Q: What does rSCAN give for CsCl-type RhGa?
A: The enthalpy of formation is -0.8 eV/atom.
Measurements on it find a formation enthalpy of -146 kJ/mol (give or take 0.024, by direct synthesis calorimetry).

Task: estimate the r2SCAN+D3(BJ) result for C6Cl2N2S4 (P2_1/c, no. 14) (at 2 GPa).
Answer: lowest zone-centre optic mode frequency (negative when imaginary) 34.77 1/cm

Q: What does PET-OMat-S (machine-learned potential) give for CoAu2Sn2 (P3m1) (remark: doubtful: it relaxed to a cell whose proportions differ from the given one's by over 8%; without LO-TO splitting)?
A: The top zone-centre optical mode is 205 1/cm.

Task: estimate the r²SCAN result for PuCoC2 (Amm2, no. 38) (+2.25% biaxial strain in the (001) plane) (remark: doubtful; without LO-TO splitting).
Answer: top zone-centre optical mode 1248 1/cm

Q: What does PBEsol give for Co6Ge5Al (Cmmm, no. 65)?
A: The lowest zone-centre optic mode frequency (negative when imaginary) is 108.7 1/cm.

Q: What does PBEsol give for La2Pt4InSi3 (P-4m2, no. 115)?
A: The enthalpy of formation is -1.0 eV/atom.

Task: estimate the PBEsol result for BiTaO4 (Pnna).
Answer: median optical transition energy 5.872 eV

Task: estimate the r²SCAN result for YTeF (P63/mmc).
Answer: m_e* 0.45 m_e

Task: estimate the vdW-DF-cx result for CrMoP2 (P-6m2, no. 187) (P-6m2 order with 12% unlike pairs).
Answer: DOS within ~0.4 eV of E_F 0.547 states/eV per atom

Q: What does PBEsol give for IrMn3Ag2 (Pm, no. 6)?
A: The mass density is 10.92 g/cc, the mean nearest-neighbour distance is 2.634 Å, the unit cell dimension a is 4.627 Å, the b lattice parameter is 4.521 Å, the c-axis length is 4.761 Å and the ∠(a, c) of the conventional cell is 119.0 degrees.

Task: estimate the HSE06 result for In2SnSTe2 (P3m1, no. 156) (remark: doubtful: it relaxed to a cell whose proportions differ from the given one's by over 8%).
Answer: DOS within ~0.2 eV of E_F 0.051 states/eV per atom

Q: What does LDA (VWN) give for Ir3GaGe2 (P6/mmm, no. 191)?
A: The calculated band gap E_g is 0.0 eV.

Q: What does HSE06 give for HgTiPt6 (P4/mmm, no. 123) (remark: doubtful: it includes the strain energy of another functional's geometry)?
A: The enthalpy of formation is -0.6 eV/atom.

Task: estimate the PET-OMat-S (machine-learned potential) result for Ta2Ir5Co (Amm2) (remark: without LO-TO splitting).
Answer: top zone-centre optical mode 209 1/cm

Q: What does r2SCAN+rVV10 give for Cd2SnSiAs4 (I-42m, no. 121) (remark: doubtful: it includes the strain energy of another functional's geometry)?
A: The enthalpy of formation is -0.1 eV/atom.

Q: What does optB86b-vdW give for Pd2CuSn (P4/mmm, no. 123) (at 4 GPa)?
A: The DOS within ~0.2 eV of E_F is 0.393 states/eV per atom and the average band velocity magnitude at E_F is 6.905 10⁵ m/s.

Q: What does PBEsol give for ZrW2MoC4 (C2/m, no. 12)?
A: The DOS within ~0.2 eV of E_F is 0.412 states/eV per atom.

Task: estimate the r²SCAN result for double perovskite Ba2MgUO6 (+3% biaxial strain in the (111) plane).
Answer: E_strained − E_unstrained 18.28 meV/atom and mean in-plane stress (negative in compression) 6.359 GPa

Task: estimate the GAM result for Nb3Hf3GeSi2 (P-62m).
Answer: calculated band gap E_g 0.0 eV

Task: estimate the PBEsol+DMFT result for YPd2Al (P6_3/mmc, no. 194).
Answer: maximum dynamically screened moment of a d shell in the paramagnetic state 0.013 Bohr magnetons, max. instantaneous d moment 0.719 Bohr magnetons and quasiparticle mass enhancement factor m*/m_b 1.006

Task: estimate the SG4 result for V3Cr4 (R-3) (+1% uniaxial strain along [0001]).
Answer: DOS within ~0.4 eV of E_F 0.893 states/eV per atom

Task: estimate the MACE-MPA-0 (machine-learned potential) result for PtSiS (Pca2_1, no. 29).
Answer: enthalpy of formation -0.7 eV/atom

Q: What does LDA give for UPSe (P4/nmm, no. 129)?
A: The cell volume per atom is 19 Å³/atom.
In experiments on it, the volume is 21.30 Å³/atom (diffraction).

Q: What does PET-OMat-S (machine-learned potential) give for MnGa2PO8 (Cmmm, no. 65)?
A: The incompressibility is 172 GPa.

Task: estimate the r²SCAN result for HfNi4Zn2Ge (P4/mmm, no. 123).
Answer: incompressibility 169 GPa

Q: What does PET-MAD-S 1.6 (machine-learned potential) give for Nb3CrC3 (R3m, no. 160)?
A: The cell volume per atom is 12 Å³/atom.

Task: estimate the PET-OMat-S (machine-learned potential) result for Cu4ZnGe (P-1, no. 2).
Answer: lowest zone-centre optic mode frequency (negative when imaginary) 83.85 1/cm

Q: What does MS-B86bl give for NdIrSb (I4_1md, no. 109) (at 3 GPa)?
A: The net magnetization is 1.0 μ_B/atom.

Task: estimate the mBJ result for SnGeSi8 (Imm2, no. 44).
Answer: harmonic average of the effective mass of holes over crystal directions 0.242 m_e

Task: estimate the PBEsol+DMFT result for CoPd2 (Immm, no. 71) (+0.75% biaxial strain in the (001) plane).
Answer: calculated band gap E_g 0.0 eV

Task: estimate the HSE06+D3 result for AuAsS (Pca2_1, no. 29).
Answer: calculated minimum direct band gap 1.289 eV

Task: estimate the WC result for Li8SnGeO8 (Amm2) (+4.5% shear strain between [010] and [001]).
Answer: m_e* 0.57 m_e